{"compound": "MgPt3O8", "space_group": "R-3m", "method": "rVV10", "theoretical max. energy gap near EF [eV]": 1.123, "theoretical E_gap (HOMO-LUMO) [eV]": 0.000}
{"compound": "WSb2S", "space_group": "C2/m", "system": "(110) facet, 12.5 Å thick layer", "method": "N12", "electron affinity [eV]": 4.20}
{"compound": "YSeF", "space_group": "P63/mmc", "system": "(10-10) surface, 3.5 Å film", "method": "HSE06", "valence band maximum below the vacuum level [eV]": 6.25}
{"compound": "Zn2OS", "space_group": "I-42d", "system": "(110) surface, 3.5 Å film", "method": "GGA-PBEsol", "electron affinity [eV]": 3.60}
{"compound": "Lu2BiO2", "system": "(101) film, about 7 Å thick (on the ordered crystal's own axes), with Sc for the outermost Lu", "method": "HSE12+SOC", "N(E) within ~0.2 eV of EF [states/eV per atom]": 0.201}
{"compound": "BaScAuTe3", "space_group": "P21/m", "system": "(010) surface, 13.0 Å film", "method": "r²SCAN", "theoretical smallest direct gap [eV]": 1.250}
{"compound": "Pt3S4Te2", "space_group": "C2/m", "system": "(110) surface, 11.3 Å film", "method": "mBEEF", "work function φ [eV]": 5.28}
{"compound": "UBi2", "space_group": "P4/nmm", "method": "MS-B86bl", "remark": "not the ground state", "N(E) within ~0.4 eV of EF [states/eV per atom]": 1.871, "spin polarization near EF [%]": 72.73, "max. atomic spin moment ms [μ_B]": 2.139, "lab value": "ordered moment 2.1 μB (for U)"}
{"compound": "Ag2Cu3", "space_group": "I4/mmm", "system": "(101) facet, 8.2 Å thick layer", "method": "LDA", "theoretical band gap [eV]": 0.00}
{"compound": "CoZnSn", "space_group": "Ama2", "system": "(010) surface, 8.1 Å film", "method": "HSE06", "magnetization M [μB per atom]": 0.55}
{"compound": "Cd2Zn4STe5", "space_group": "Cm", "method": "HSE06", "volume [A^3/atom]": 29.3}
{"compound": "L12 Pt3In", "system": "Bi_In defect, substitution level 1/8", "method": "HSE06", "ΔE_sub [eV]": 0.98}